Calculated properties

r2SCAN meta-GGA run on Al₈W₃ in C2/m, (10-1) face finished: surface energy σ = 2.0 J/m²
r2SCAN+D4 run on La2I3Br2 in P21/m finished: energy required to liberate iodine as a solid = 2.25 eV per I atom
r2SCAN meta-GGA run on AsHgNa in Pnma finished: cell volume per atom = 23 A^3/atom
r2SCAN+rVV10 run on Au2O3Se3S in P1 finished: cell volume per atom = 20 A^3/atom
HSE06 hybrid DFT run on O₇OsTl₂Y in Cmmm finished: calculated Eg^dir = 0.84 eV
r2SCAN+rVV10 run on Cu3AgPO2 in P1 finished: mass per unit volume = 6.64 g/cm^3, decomposition energy (negative if stable) = 88 meV atom⁻¹, cohesive energy = 4.33 eV/atom, density of states at the Fermi level = 0.18 per eV per atom
r2SCAN meta-GGA run on RuReO6 in R-3 finished: E_f = -1.3 eV/atom
r2SCAN meta-GGA run on Zr6MnRu3Al2O2 in P4mm, (113) surface (remark: perhaps lowered by a distortion) finished: surface energy σ = 2.0 J/m²
r2SCAN+U run on NbNi₂O₅ in Pbcn finished: cell volume per atom = 11 A^3/atom
r2SCAN meta-GGA run on BMn₃ in Cmcm finished: E_f = -0.2 eV/atom
r2SCAN+rVV10 run on Bi4Te5 in C2/m finished: E_f = -0.2 eV/atom; vs experimental value: Bi4Te5 (P-3m1): formation enthalpy = -149.2 kJ/mol (powder, 298 K, EMF of concentration cells)
r2SCAN+rVV10 run on Ag₂KNaTe₂ in C2/m finished: shear modulus G = 7.4 GPa, Young's modulus of elasticity = 19.6 GPa
r2SCAN+rVV10 run on chalcopyrite BeN₂Sn finished: E_f = -0.5 eV/atom
r2SCAN meta-GGA run on Mo₂O₅Zr in P1 finished: cell volume per atom = 13 A^3/atom
r2SCAN meta-GGA run on Fe₂HfO₅ in Cmcm finished: cell volume per atom = 12 A^3/atom
r2SCAN+U+rVV10 run on F₄FeNbO₂ in Pc finished: calculated Eg^dir = 1.63 eV